{"compound": "spinel Sn3N4", "space_group": "Fd-3m", "method": "MS2", "unit-cell parameter a [Å]": 9.095, "measured": "a = 9.037 Å (powder, neutron diffraction)"}
{"compound": "α-Bi2O2(SeO3)", "space_group": "Aem2", "method": "HSEsol", "unit-cell parameter a [Å]": 11.385, "length of lattice vector b [Å]": 16.235, "c [Å]": 5.441, "measured": "a = 11.425, b = 16.244, c = 5.487 Å (293 K, diffraction, on the paper's own axes)"}
{"compound": "CoGa3", "space_group": "P42/mnm", "method": "DFT (PBEsol)", "unit-cell parameter a [Å]": 6.173, "c [Å]": 6.366, "measured": "a = 6.242, c = 6.441 Å (powder X-ray diffraction with Si internal standard)"}
{"compound": "fcc Ag", "method": "DFT (r2SCAN)", "unit-cell parameter a [Å]": 4.105, "measured": "a = 4.09 Å (fcc, in calcined multiphase oxide composite powder, XRD Rietveld refinement)"}